First-principles data

Calculations on ScB₆N₇ in Fmm2, #42 with DFT-LDA yield a CBM effective mass of 0.67 m_0.
With DFT (PBEsol), we obtain for MoN in P-6m2 (on the lattice of TaN) a DOS at EF of 0.584 states/eV per atom and a Fermi velocity averaged over the Fermi surface of 5.963 10⁵ m/s.
With WC, we obtain for B2 WMo an average DOS within approximately ±0.4 eV of the Fermi level of 0.547 states/eV per atom.
Calculations on NbOTe in Pmn21 with DFT (PBE) (remark: doubtful: it includes the strain energy of another functional's geometry) yield a ΔEf of -1.23 eV per atom.
With HSE06 hybrid DFT, we obtain for alpha-Si3N4 in P31c (-0.75% biaxial strain in the (0001) plane) a calculated Eg of 6.24 eV. In experiments on unstrained Si3N4 (P31c), the optical gap is 5.6 eV (powder, diffuse reflectance edge).
Calculations on Cs₂PtI₆ in Fm3̄m, #225 with r2SCAN meta-GGA yield a mean atomic volume of 43.0 Å^3/atom. Experiment gives it a volume of 38.59 Å³/atom (diffraction).
With GFN1-xTB (tight binding), we obtain for Sn3Ge2 in P4/mbm a mean atomic volume of 18.5 Å^3/atom.
With PET-OMat-S (machine-learned potential), we obtain for HgSnBi₂ in R3m, #160 (remark: without LO-TO splitting) a maximum zone-center phonon frequency (no LO-TO splitting) of 144 cm⁻¹.
Calculations on wurtzite InAs (+1.5% shear deformation between [11̄00] and [112̄0]) with PET-MAD-S 1.6 (machine-learned potential) yield a total energy per atom referenced to zero strain of 0.443 meV atom⁻¹ and a τ_shear of 0.361 GPa.
With DFT (PBEsol), we obtain for Sr₂TiNbO₆ in P4/mmm, #123 an elastic constant C33 of 365.7 GPa, an elastic constant C44 of 87.05 GPa, an isotropic Poisson ratio (VRH) of 0.265, a polycrystalline longitudinal elastic wave velocity vl of 7.651 km s⁻¹, a polycrystalline shear wave velocity of 4.326 km s⁻¹ and a θD from elastic constants of 618.9 K.
With HSE06@PBE, we obtain for CdSn₂ZnO₄ in I4mm, #107 a calculated Eg of 1.50 eV.
With DFT (PBEsol), we obtain for HfZr₂S₆ in P3̄m1, #164 (biaxially strained by -4.5% in the (0001) plane) an εzz (z normal to the (0001) plane) of 14.58 %.
With DFT (PBE), we obtain for LuGe₂TaO₆ in P4/mmm, #123 (remark: doubtful: it includes the strain energy of another functional's geometry) a ΔEf of -1.94 eV per atom.
With HSE06@PBE, we obtain for Ba₃Si₆N₂O₁₂ in P3̄, #147 a calculated Eg of 6.35 eV. As measured, it has an optical gap of 5.25 eV (powder, Tauc plot with exponent 1/2, diffuse reflectance).
With r2SCAN meta-GGA, we obtain for an ultrathin sheet of Ga₄Te₂SeS (remark: doubtful) an E_vac − E_CBM of 3.93 eV.
Calculations on Zn₂Ge₂AsP₃ in C2, #5 (at 1.5 gigapascals) with r2SCAN meta-GGA yield a maximum first-shell bond length around arsenic of 2.428 Å and a ΔV/V0 of -1.766 %.
With PBEsol+D3(BJ), we obtain for Ge₂Si in Imm2, #44 (at 4 gigapascals) a calculated direct band gap of 0.897 eV.
Calculations on WVSe₄ in P6̄m2, #187 (ε_[11̄00] = -2.25%, uniaxial) with PBE+D3(BJ) yield a cell parameter a of 3.234 Å, a lattice parameter c of 12.60 Å, a density of 7.904 g/cm3, an average nearest-neighbor distance ⟨dNN⟩ of 2.491 Å, a shortest bond length from Se to its first coordination sphere of 2.462 Å and a maximum first-shell bond length around selenium of 2.537 Å.
With RPBE, we obtain for NaCl-type RbCl (remark: without LO-TO splitting) a maximum zone-center phonon frequency (no LO-TO splitting) of 84 cm⁻¹. In experiments on RbCl (Fm-3m), the highest zone-centre phonon is 118 cm⁻¹ (film, far-infrared transmission).
Calculations on Mo₆Al₇ in R3̄m, #166 (ε_[112̄0] = -0.8%, uniaxial) with EAM (force field) yield a mean atomic volume of 16.2 Å^3/atom.
With DFT-LDA, we obtain for Cu₂Mn₂AsSb in P4mm, #99 (ε_[001] = +2.4%, uniaxial) (remark: not the ground state) an average DOS within approximately ±0.2 eV of the Fermi level of 0.562 states/eV per atom, a spin polarization ratio near the Fermi energy of -33.54 % and a maximum local spin moment of 3.886 μ_B.
Calculations on SnGe₂SiO₈ in P3, #143 (at 10 gigapascals) with DFT (PBE) yield a cell parameter a of 4.885 Å, a lattice parameter c of 9.191 Å, a density of 3.672 g/cm3, an average nearest-neighbor distance ⟨dNN⟩ of 1.688 Å, a shortest bond length from Si to its first coordination sphere of 1.588 Å and a maximum first-shell bond length around silicon of 1.622 Å.
With DFT (PBEsol), we obtain for InAl₂As₃ in P3m1, #156 (biaxially strained by -1% in the (0001) plane) a calculated direct band gap of 0.819 eV.
With PET-OMat-S (machine-learned potential), we obtain for CrS₂ in Fd3̄m, #227 (biaxially strained by +3% in the (001) plane, cell otherwise fixed) a total energy per atom referenced to zero strain of 8.533 meV atom⁻¹ and a direction-averaged in-plane stress σip (positive for tension) of 2.253 GPa.
Calculations on RuMoN₂ in R3̄m, #166 (at 8 gigapascals) with PET-OMat-S (machine-learned potential) yield a mean atomic volume of 9.6 Å^3/atom.
Calculations on NbMo₂Si₆ in C2/m, #12 with DFT-LDA yield an average DOS within approximately ±0.2 eV of the Fermi level of 0.273 states/eV per atom.
Calculations on Hf3TiNb2N6 in P-3m1 with MACE-MPA-0 (machine-learned potential) yield a ΔEf of -1.54 eV per atom.
With HSE06 hybrid DFT, we obtain for Zn₃S₂Se in Cm, #8 a calculated direct band gap of 2.897 eV.
With RPBE, we obtain for cubic MoC (at 3 gigapascals) a mean atomic volume of 10.4 Å^3/atom.
Calculations on SnS₂ in I4̄2d, #122 with PET-OMAD-S+D3(BJ) (machine-learned potential) yield a shear modulus (VRH average) of 13.92 GPa, a Hill-averaged Young's modulus of 35.04 GPa, an energy relative to the Fd3̄m phase of 152.9 meV atom⁻¹, an isotropic Poisson ratio (VRH) of 0.258, a polycrystalline longitudinal elastic wave velocity vl of 3.215 km s⁻¹ and a polycrystalline shear wave velocity of 1.835 km s⁻¹.
Calculations on Rb₃CuO₂ in R3̄c, #167 (+0.75% shear deformation between [0001] and [112̄0]) with PET-OMAD-S (machine-learned potential) yield a total energy per atom referenced to zero strain of 0.044 meV atom⁻¹ and a τ_shear of 0.080 GPa.
With PBE+D3(BJ), we obtain for SnSTe in P2₁/m, #11 (biaxially strained by +2% in the (010) plane) a calculated Eg of 0.00 eV.